[LDA] PtNiSi2 (space group No. 31), (100) facet, film 3.5 angstroms in thickness: vacuum work function = 4.80 eV
[AM05] PtPdSi2 (space group No. 31), (100) facet, film 7.1 angstroms in thickness: vacuum work function = 4.77 eV
[r2SCAN] TiTaCN (space group No. 160), (11-20) facet, film 6.1 angstroms in thickness: vacuum work function = 3.79 eV
[rSCAN] Ti3GaAl2, thin (001)-oriented layer, film thickness ca. 14 Å, Miller indices {101} in the underlying tetragonal lattice, Sn substitution at the outermost Al positions: vacuum work function = 4.38 eV
[PBE] Ta3Nb2 (space group No. 12), (001) facet, film 15.4 angstroms in thickness: vacuum work function = 3.72 eV
[PBEsol] Si3C (space group R3m), (11-20) surface, 16.5 Å film: vacuum work function = 4.74 eV
[LDA] In2PAs (space group R-3m), (11-20) surface, 3.9 Å film: vacuum work function = 4.81 eV
[r2SCAN] TiTaC2 (space group No. 123), (110) facet, film 11.0 angstroms in thickness: vacuum work function = 3.63 eV
[RPBE] IrSbS (space group No. 31), (100) facet, film 9.6 angstroms in thickness: vacuum work function = 4.70 eV
[r2SCAN] BiCu (space group No. 194), (11-20) facet, film 4.4 angstroms in thickness: vacuum work function = 4.09 eV
[optB88-vdW] cubic ZrC, (001) facet, film 18.8 angstroms in thickness: vacuum work function = 4.44 eV [measured: ZrC (Fm-3m): work function = 3.94 eV (thermionic emission)]
[r2SCAN] TaNbW2O8 (space group No. 35), (010) facet, film 10.5 angstroms in thickness: vacuum work function = 4.40 eV
[PBEsol] BAs, (110) film, about 14 Å thick, with Sb for the outermost As: vacuum work function = 4.44 eV
[LDA] NaCl-type HfC, (110) facet, film 4.9 angstroms in thickness: vacuum work function = 3.95 eV [measured: HfC (Fm-3m): work function = 4.63 eV]
[PBEsol] ZrRuN2 (space group No. 166), (11-20) facet, film 8.3 angstroms in thickness: vacuum work function = 3.82 eV
[r2SCAN] HfTa2NbO8 (space group Imm2), (010) surface, 3.5 Å film: vacuum work function = 5.18 eV
[LDA] TiSi2-type TiGe2, (001) facet, film 6.6 angstroms in thickness: vacuum work function = 4.19 eV
[PBEsol] Ti2CN (space group R-3m), (10-10) surface, 3.5 Å film: vacuum work function = 3.27 eV
[LDA] NiSi2 (space group No. 225), (111) facet, film 6.2 angstroms in thickness: vacuum work function = 4.70 eV [measured: NiSi2 (Fm-3m): work function = 5.03 eV]
[PBE] ZrN (space group No. 194), (10-10) facet, film 11.1 angstroms in thickness: vacuum work function = 3.41 eV [measured: ZrN (Fm-3m): work function = 3.9 eV]
[LDA] C (space group No. 166), nanosheet, thickness of 2 layers (remark: doubtful): vacuum work function = 4.49 eV [measured: C (graphene monolayer, P63/mmc): work function = 4.63 eV (monolayer, ultraviolet photoelectron spectroscopy)]
[PBEsol] Hf3Si2 (space group No. 127), (100) facet, film 14.0 angstroms in thickness: vacuum work function = 3.89 eV
[vdW-DF-C09] Mn3Sn (space group No. 194), (0001) facet, film 4.2 angstroms in thickness: vacuum work function = 4.44 eV
[LDA] CoAg (space group No. 187), (11-20) facet, film 4.1 angstroms in thickness: vacuum work function = 4.70 eV